Cu2CdSiTe4 (Fmm2) by PBEsol → volume 27 Å³ per atom
titanium zirconium ruthenium nitride Ti2ZrRuN4 (P-6m2) by r²SCAN → volume 10 Å³ per atom
Sb4Ta2O11 (P-1), +3% biaxial strain in the (001) plane by MACE-MPA-0+D3(BJ) (machine-learned potential) → volume 15 Å³ per atom
Ta5V2 (I4/mmm) by PET-OMAD-S (machine-learned potential) → volume 16 Å³ per atom
lead magnesium selenide Pb3MgSe4 (R-3m), +1.5% uniaxial strain along [1-100] by r²SCAN → volume 27 Å³ per atom
SnSiO4 (Pmma) by PBEsol → volume 22 Å³ per atom
calcium gold selenide Ca4Au2Se (P21/m) by r²SCAN → volume 31 Å³ per atom
Cu2CoS3 (Pmmn), -0.5% uniaxial strain along [001] by PBEsol → volume 17 Å³ per atom
rutile SnO2 (P42/mnm) by r²SCAN+rVV10 → volume 12 Å³ per atom; vs experiment: volume = 11.92 Å³/atom (diffraction)
hafnium molybdenum titanium oxide HfMo2TiO8 (P2/m) by MACE-MPA-0 (machine-learned potential) → volume 12 Å³ per atom
ordered Sr0.5Ca0.5F2 (P4/mmm), -2% biaxial strain in the (001) plane by PET-OMAD-S (machine-learned potential) → volume 14 Å³ per atom
Lu4CuIn3 intermetallic (P4/mmm) by PBEsol → volume 23 Å³ per atom
hafnium zirconium vanadium nitride Hf2ZrVN4 (Pmmm), at 3 GPa by MACE-MPA-0 (machine-learned potential) → volume 11 Å³ per atom
Nb3Al2Mo4 intermetallic (P-3m1) by PET-MAD-S 1.6 (machine-learned potential) → volume 16 Å³ per atom
magnesium gallium bismuth oxide Mg2GaBiO6 (R3) by WC → volume 11 Å³ per atom
Sc5Ag4Al intermetallic (P4/mmm), -0.75% biaxial strain in the (100) plane by PBEsol → volume 19 Å³ per atom
LiNiO2 (I41/amd) by r²SCAN → volume 8 Å³ per atom
manganese iridium rhodium sulfide Mn3IrRhS8 (Cm), at 4 GPa by PBEsol → volume 16 Å³ per atom
N (P21), at 1 GPa by HSE06+D3 → volume 18 Å³ per atom
Na5HF4 (C2/m) by r²SCAN → volume 12 Å³ per atom
yttrium aluminum oxide YAlO3 (Pnma), +2% biaxial strain in the (100) plane by PBEsol → volume 10 Å³ per atom; vs experiment: unstrained YAlO3 (P63/mmc): volume = 12.34 Å³/atom (diffraction)
Sc2TaCo (Imm2) by r²SCAN → volume 18 Å³ per atom
calcium iron bismuth oxide CaFe2BiO6 (R3), spins alternating (0001) planes by r²SCAN → volume 11 Å³ per atom
MgGeAs2 (I-42d) by r²SCAN → volume 25 Å³ per atom